Calculated properties

We ran HSEsol on orthorhombic Ba₃Er₂P₄S₁₆ (Pbcn) and found that its volume per atom is 24 A^3/atom. Experiment gives Ba3Er2P4S16 (Pbcn) a volume of 24.56 Å³/atom (293 K, diffraction).
When UN (Fm-3m) is calculated with B3LYP, the volume per atom is 16 A^3/atom. When it is measured, the volume is 14.62 Å³/atom (diffraction).
When bcc Ba is calculated with RPBE, the volume per atom is 68 A^3/atom. In experiments on it, the volume is 63.44 Å³/atom (300 K, diffraction).
We ran HSE06+D3 on cubic GdRh₂ intermetallic (Fd-3m) and found that its volume per atom is 17 A^3/atom.
We ran revPBE on FeB-type TiSi and found that its volume per atom is 15 A^3/atom.
We ran vdW-DF-cx on orthorhombic I and found that its volume per atom is 39 A^3/atom. Measurements on I (Cmce) find a volume of 41.15 Å³/atom (100 K, diffraction).
We ran HSE06 on alabandite (MnS) and found that its volume per atom is 18 A^3/atom. When MnS (Fm-3m) is measured, the volume is 17.82 Å³/atom (diffraction).
When monoclinic WO₂ is calculated with PBE+D3, the volume per atom is 11 A^3/atom. In experiments on WO2 (P21/c), the volume is 11.09 Å³/atom (diffraction).
We ran SCAN on tetragonal VMoO₅ (vanadium molybdenum oxide) (P4/n) and found that its volume per atom is 13 A^3/atom. When it is measured, the volume is 13.30 Å³/atom (diffraction).
When CaC2-type LuC₂ is calculated with r²SCAN+rVV10, the volume per atom is 13 A^3/atom.
We ran r2SCAN on hexagonal Sc₅Ge₃ (scandium germanide) (P6₃/mcm) and found that its volume per atom is 20 A^3/atom.
When trigonal Ca(OH)₂ (P-3m1) is calculated with BEEF-vdW, the volume per atom is 12 A^3/atom. As measured, it has a volume of 10.96 Å³/atom (diffraction).
We ran SCAN on 2-MnP₄ (P-1) and found that its volume per atom is 14 A^3/atom. As measured, it has a volume of 14.61 Å³/atom (diffraction).
When orthorhombic YNiAl₂ intermetallic (Cmcm) is calculated with r2SCAN, the volume per atom is 18 A^3/atom.
We ran r²SCAN0 on haydeeite (Cu₃Mg(OH)₆Cl₂) and found that its volume per atom is 11 A^3/atom. Measurements on it find a volume of 10.88 Å³/atom (293 K, diffraction).
When orthorhombic CaNb₂O₆ (calcium niobium oxide) (Pbcn) is calculated with MACE-MPA-0 (a learned potential that was trained on PBE), at its own relaxed structure and not DFT's, the volume per atom is 13 A^3/atom. Experiment gives it a volume of 12.41 Å³/atom (diffraction).
When AlB2-type TiB₂ is calculated with AM05, the volume per atom is 8 A^3/atom. Experiment gives it a volume of 8.55 Å³/atom (diffraction).
When TaCl3 (C2/m) is calculated with PBE, the volume per atom is 27 A^3/atom. Experiment gives TaCl3 (Fd-3m) a volume of 41.17 Å³/atom (diffraction).
We ran BLYP on orthorhombic CaSi₂B₂O₈ (Pnma) and found that its volume per atom is 11 A^3/atom. When it is measured, the volume is 10.46 Å³/atom (diffraction).
We ran r²SCAN0 on 9R-BaRuO₃ (R-3m) and found that its volume per atom is 14 A^3/atom. When it is measured, the volume is 13.78 Å³/atom (diffraction).
When EuSe2 (I4/mcm) is calculated with PBEsol, the volume per atom is 24 A^3/atom.
We ran SCAN on monoclinic Cs₂CO₃ (P2₁/c) and found that its volume per atom is 21 A^3/atom. Experiment gives it a volume of 21.21 Å³/atom (diffraction).
We ran HSE06+D3 on hexagonal BaTiSi₃O₉ (P-6c2) and found that its volume per atom is 13 A^3/atom. Experiment gives it a volume of 13.31 Å³/atom (diffraction).
We ran AM05 on orthorhombic BaZnOS (Cmcm) and found that its volume per atom is 19 A^3/atom. Measurements on it find a volume of 19.47 Å³/atom (240 K, diffraction).